Experiment gives MgGeO3 (C2/c) a volume of 10.88 Å³/atom (293 K, diffraction). Within r2SCAN+D3(BJ)-ATM, orthoenstatite-type MgGeO3 is found to have a volume of 11.2 Å³ per atom. hexagonal HfMnC in P-62m (-0.8% biaxial strain parallel to (0001)) was studied in r2SCAN, where its lattice constant a equals 6.059 Å, its lattice constant c equals 3.094 Å, its density equals 12.43 g/cm³, its mean distance to the nearest neighbour equals 2.268 Å, its shortest distance from Mn to its first shell of neighbours equals 2.124 Å and its longest distance from Mn to its first shell of neighbours equals 2.646 Å. Within PBEsol, tetragonal Rh6CuNiAl4 in I4/mmm (-1.2% biaxial strain parallel to (001)) is found to have a volume of 12.8 Å³ per atom. monoclinic Pb3CdSeTe3 in Cm was studied in TASK, where its calculated band gap equals 1.30 eV. Within PBEsol, hexagonal TiZr8 in P6/mmm is found to have an elastic constant C33 of 214.3 GPa, an elastic constant C44 of 31.49 GPa, a Poisson's ratio (Hill average) of 0.303, a longitudinal speed of sound in a polycrystal of 4.983 km/s, a transverse speed of sound in a polycrystal of 2.649 km/s and an elastic Debye temperature of 317.0 K. Within PBEsol, orthorhombic NiAg5 in Cmmm (lattice parameters set to PdAg5 values) is found to have a calculated band gap of 0.00 eV. rhombohedral ordered MgMnS1.5Se0.5 in R3m was studied in PET-OMat-S (machine-learned potential) (remark: not the ground state), where its shear modulus (Hill average) equals 17.85 GPa, its Young's modulus (Hill average) equals 48.30 GPa, its elastic constant C11 equals 85.17 GPa, its elastic constant C12 equals 44.43 GPa, its elastic constant C13 equals 36.64 GPa and its elastic constant C33 equals 87.09 GPa. trigonal CoIr3Ge2 in P3m1 was studied in PBEsol, where its energy of formation equals -0.08 eV per atom. Within r2SCAN+D3(BJ)-ATM, triclinic C3H7NO2 in P-1 (remark: doubtful) is found to have a hole mass (harmonic mean over directions) of 7.687 m_e. rhombohedral PbCdSTe in R3m was studied in SCAN, where its calculated smallest direct gap equals 0.605 eV. Mn6ZnSn in Pm was studied in MACE-MPA-0 (machine-learned potential) (remark: doubtful), where its energy of formation equals 0.11 eV per atom. rhombohedral Hf3Ru4Zn in R-3m was studied in PET-OMat-S (machine-learned potential) (remark: without LO-TO splitting), where its top optical phonon equals 194 cm⁻¹.